DFT results

- As3Ga2In4P3 [Cm]: DFT (LDA) enthalpy of formation -0.2 eV atom⁻¹
- WNb3S8 [P-6m2], +1% biaxial strain in the (0001) plane: GFN1-xTB (tight binding) V/N 17 A^3/atom
- Ag4AsF [R-3m]: PW91 calculated E_gap 0.0 eV
- AlGa2P2Sb [Imm2]: DFT (r2SCAN) lowest zone-center optical phonon frequency (negative if imaginary) 74.70 cm^-1
- AuBr3Rb [C2/m]: hybrid DFT (HSE06) calculated E_gap 1.2 eV
- ZrGeO4 [Cmmm]: DFT (r2SCAN) V/N 11 A^3/atom [experimental value: ZrGeO4 (I41/a): volume = 10.41 Å³/atom (diffraction)]
- AsGe2SbTe5 [P3m1], uniaxial strain ε = -1.6% along [1-100]: rev-vdW-DF2 V/N 29 A^3/atom
- CuNi4Y [Cmmm]: DFT-PBEsol D_calc 8.093 g/cm^3, mean nearest-neighbour (NN) spacing 2.453 Å, lattice parameter a 4.784 Å, b-axis length 8.449 Å, unit-cell parameter c 3.931 Å, avg. NN distance at the Cu site (8 neighbors) 2.444 Å